Crystal, Symmetry, Case, Functional, Remark, Result, experimental value
hexagonal Al2AgTi, P-6m2, -, EAM (force field), doubtful: it relaxed to a cell whose proportions differ from the given one's by over 8%, average volume per atom 17.3 Å3/atom, -
ZrO2, P42/nmc, +1% biaxial strain in the (001) plane, r²SCAN, -, calculated energy band gap 4.45 eV, "unstrained ZrO2 (tetragonal, P42/nmc): band gap 5.8 eV"
cubic Li3Sb, -, "ε_[110] = -0.8%, uniaxial", PBE0@PBE, -, calculated energy band gap 1.80 eV, "unstrained Li3Sb (β, Fm-3m): band gap 1.25 eV"
hexagonal close-packed Mg, -, -, PBEsol, -, product of resistivity and electron mean free path in the ab plane 9.753 10⁻¹⁶ Ω m²; ρλ along the c-axis 8.972 10⁻¹⁶ Ω m²; Voigt-Reuss-Hill Poisson ratio ν_VRH 0.273; aggregate compressional wave velocity VP 5.985 km s⁻¹; polycrystalline transverse sound velocity 3.346 km s⁻¹; ΘD (elastic) 392.6 K, "Poisson's ratio 0.29 (hcp, polycrystal), longitudinal speed of sound 5.77 km/s (polycrystal, 295 K), transverse speed of sound 3.05 km/s (drawn, annealed), Debye temperature 400 K (low-temperature value)"
tetragonal Sb2AlP3, I-4m2, -, PET-OMat-S (machine-learned potential), without LO-TO splitting, maximum zone-center phonon frequency (no LO-TO splitting) 406 1/cm, -
cassiterite (SnO2), -, (001) plane strained biaxially by +1.5%, PBEsol, without LO-TO splitting, maximum zone-center phonon frequency (no LO-TO splitting) 708 1/cm, "unstrained SnO2 (rutile (cassiterite), P42/mnm): highest zone-centre phonon 773 cm⁻¹ (Raman)"
cubic ZnHgP, F-43m, -, PET-MAD-S 1.6 (machine-learned potential), -, average volume per atom 20.4 Å3/atom, -
GaAl2PN2, Cm, -, PBEsol, -, incompressibility 142 GPa, -
AlSb, F-43m, -, PET-OMat-S (machine-learned potential), -, "average κL at room temperature 38.12 W/mK; mean phonon thermal conductivity κph at room temperature, excluding phonon-isotope scattering 39.22 W/mK", "thermal conductivity 60 W/(m K) (298 K, lattice part)"
hcp La, -, -, AM05, -, average volume per atom 35.8 Å3/atom, La (Fm-3m): volume 37.13 Å³/atom (diffraction)
LuAsO4, I41/amd, -, PBEsol, -, incompressibility 147 GPa, -
ZnTe, F-43m, -, PBEsol, -, incompressibility 51 GPa, bulk modulus 50.9 GPa
rhombohedral GaScN2, R-3m, -, optB86b-vdW, -, average volume per atom 10.4 Å3/atom, -
graphite (C), P6_3/mmc, (0001) plane strained biaxially by -1.2%, r2SCAN+rVV10, -, calculated energy band gap 0.00 eV, "unstrained C (graphite, P63/mmc): band gap 0.0 eV (0 K)"
B2 OsSi, -, -, PBE, doubtful, DOS within ~0.2 eV of EF 0.147 states/eV per atom, -
cubic SnNi2Sc, Fm-3m, keeping the ScNi2Ga lattice, PBEsol, -, magnetic moment 0.00 Bohr magnetons per atom, -
bcc Mo, -, at 2.5 GPa, PBE, -, incompressibility 272 GPa, Mo (Im-3m) at ambient pressure: bulk modulus 272.5 GPa (300 K)
rhombohedral GeP3, R-3m, -, WC, -, DOS within ~0.2 eV of EF 0.217 states/eV per atom, -
tetragonal Al2TaZr, P4/mmm, -, r²SCAN, doubtful, mean Fermi velocity ⟨vF⟩ 5.165 10⁵ m/s, -
cubic K3CsH4, Pm-3m, -, PET-OMAD-S (machine-learned potential), -, average volume per atom 24.8 Å3/atom, -
fluorite-type SrCl2, Fm-3m, -4.5% uniaxial strain along [111], r²SCAN, -, "calculated direct gap Eg,dir 6.005 eV", unstrained SrCl2 (Fm-3m): band gap 7.5 eV
orthorhombic Ru3SiO8, Immm, -, PBEsol, -, magnetic moment 0.11 Bohr magnetons per atom, -
cubic PtZrGe, F-43m, (111) plane strained biaxially by -2%, PBEsol, -, lattice parameter a 6.082 Å; calculated density 10.61 g/cc; average nearest-neighbor distance 2.618 Å; minimum first-shell distance around Ge 2.615 Å; longest Ge bond length in the first coordination shell 2.689 Å; out-of-plane strain normal to (111) 1.722 %, -
trigonal Au2PtSc3, P-3m1, -, AM05, -, DOS within ~0.4 eV of EF 0.729 states/eV per atom; enthalpy of mixing ΔH_mix from the Pm-3m end members ScAu and ScPt 2.887 meV per atom, -
tetragonal AlNb2Ti, P4/mmm, -, PET-OMAD-S (machine-learned potential), -, ΔHf -0.08 eV per atom, -
tetragonal Zr3HfN4, P4/mmm, -, PBEsol, -, room-temperature resistivity 12.0 μΩ·cm, -
3C-Ag, -, shear strain of +1.5% between the [110] and [001] directions, PBEsol, doubtful, DOS within ~0.2 eV of EF 0.263 states/eV per atom; strain energy 0.147 meV per atom, -
GaP, F-43m, on the lattice of GaAs, HSEsol, -, "calculated direct gap Eg,dir 1.722 eV", unstrained GaP (F-43m): smallest direct gap 2.78 eV (E0 end point of the alloy series)
tetragonal AgRuWTi, P4mm, -, PBEsol, -, ΘD (elastic) 326.0 K, -
hexagonal diamond Si, P6_3/mmc, (10-10) plane strained biaxially by -3%, PBEsol, -, incompressibility 110 GPa, unstrained Si (Fd-3m): bulk modulus 98.8 GPa (300 K)
tetragonal Zn2MgS3, I-4m2, keeping the CdZn2S3 lattice, revPBE, -, CBM effective mass 0.21 mₑ, -
GeC, R-3m, -, GFN1-xTB (tight binding), -, average volume per atom 12.9 Å3/atom, -